At the HSE06 level, the beryllium fluoride BeF2 (space group No. 194) shows a calculated energy gap of 10.1 eV. According to PBE, cubic Laves phase PuPt2 has a calculated energy gap of 0.0 eV. Measurements on PuPt2 (Fd-3m) find a band gap of 0 eV (MgCu2 type, metallic, no gap). At the HSE06 level, the zinc molybdenum oxide Zn2Mo3O8 (space group No. 156) shows a calculated energy gap of 2.9 eV. Experimentally, Zn2Mo3O8 (polar hexagonal A2Mo3O8 (kamiokite type), P63mc) has a band gap of 1.75 eV (single crystal, optical transmittance). According to PBE, the rubidium thallium sulfide RbTlS (space group No. 119) has a calculated energy gap of 1.9 eV. At the HSE06 level, the potassium sodium telluride K2Na4Te3 (space group No. 139) shows a calculated energy gap of 2.8 eV. According to HSE06, the Eu-Cu-Bi compound EuCuBi (space group No. 194) has a calculated energy gap of 0.0 eV. In the lab, it shows a band gap of 0 eV (hexagonal ZrBeSi-type, metallic, no gap). According to HSE06, CsSrCrUO6 (space group F-43m) has a calculated energy gap of 3.3 eV. At the r2SCAN level, the Ba-Sr compound Ba5Sr (space group No. 194) shows a calculated energy gap of 0.0 eV. At the HSE06 level, Cs2CdI2Cl2 (space group No. 139) shows a calculated energy gap of 3.4 eV. According to evGW0, TlTaKrCl6 (space group F-43m) has a calculated energy gap of 5.3 eV. According to HSE06, the mercury cadmium oxide Hg2CdO2 (space group No. 12) has a calculated energy gap of 1.6 eV. At the HSE06 level, the tungsten oxide WO3 (space group No. 99) shows a calculated energy gap of 1.8 eV. When WO3 (phase not stated) is measured, the band gap is 2.8 eV (indirect, approximate). At the r2SCAN level, the strontium manganese nitride SrMnN (space group No. 131) shows a calculated energy gap of 0.0 eV. According to HSE06, AlMoO4(IO3) (space group No. 143) has a calculated energy gap of 5.2 eV. At the DD-RSH-CAM with spin-orbit coupling level, AlSeBr (space group Pca21) shows a calculated energy gap of 5.5 eV. At the HSE06 level, the lithium manganese copper phosphide LiMn2CuP2 (space group No. 115) shows a calculated energy gap of 1.2 eV. At the GW (G₀W₀@HSE06) level, the rubidium tin oxide Rb2Sn2O3 (space group No. 166) shows a calculated energy gap of 2.6 eV. According to HSE06, Ar2K2PtS2 (space group No. 65) has a calculated energy gap of 1.9 eV. At the HSE06 level, the lutetium bismuth cadmium oxide LuBiCd2O6 (space group No. 148) shows a calculated energy gap of 2.6 eV. At the r²SCAN+rVV10 level, Tl2SnS3 (space group P21/m) shows a calculated energy gap of 0.8 eV. Measurements on Tl2SnS3 (C2/m) find a band gap of 1.44 eV (indirect). At the HSE06 level, the calcium manganese zinc phosphide Ca3Mn2ZnP4 (space group No. 156) shows a calculated energy gap of 0.4 eV. According to r²SCAN0, NaF (space group Pm-3m) has a calculated energy gap of 9.9 eV. In experiments on NaF (NaCl structure, Fm-3m), the band gap is 11.6 eV. At the HSEsol level, the thallium tantalum sulfide Tl3TaS4 (space group No. 217) shows a calculated energy gap of 3.1 eV. In experiments on Tl3TaS4 (I-43m), the optical gap is 2.6 eV (optical transmittance edge). At the r2SCAN level, the gadolinium rhodium phosphide GdRhP (space group No. 109) shows a calculated energy gap of 0.0 eV. At the HSE06 level, the thallium mercury telluride Tl2HgTe2 (space group No. 72) shows a calculated energy gap of 0.5 eV. According to r2SCAN, the bismuth cobalt rhodium oxide Bi2CoRhO6 (space group No. 12) has a calculated energy gap of 0.4 eV. At the HSE06 level, BiZnO2I (space group P4mm) shows a calculated energy gap of 2.8 eV. At the r²SCAN+rVV10 level, the cesium chromium arsenide CsCr3As3 (space group No. 11) shows a calculated energy gap of 0.0 eV. At the HSE06 level, the platinum tin bromide PtSnBr6 (space group No. 146) shows a calculated energy gap of 1.6 eV. According to r2SCAN, Li5TaO5 (space group I-4) has a calculated energy gap of 4.5 eV. According to HSE06, the potassium copper thorium sulfide K2Cu2ThS4 (space group No. 12) has a calculated energy gap of 1.9 eV. Measurements on it find an optical gap of 2.17 eV (at an unstated temperature, by optical spectroscopy). According to r²SCAN+U, the iron chromium oxide FeCrO3 (space group No. 12) has a calculated energy gap of 2.3 eV. When FeCrO3 (alloy, R-3c) is measured, the band gap is 1.67 eV (diffuse reflectance at room temperature).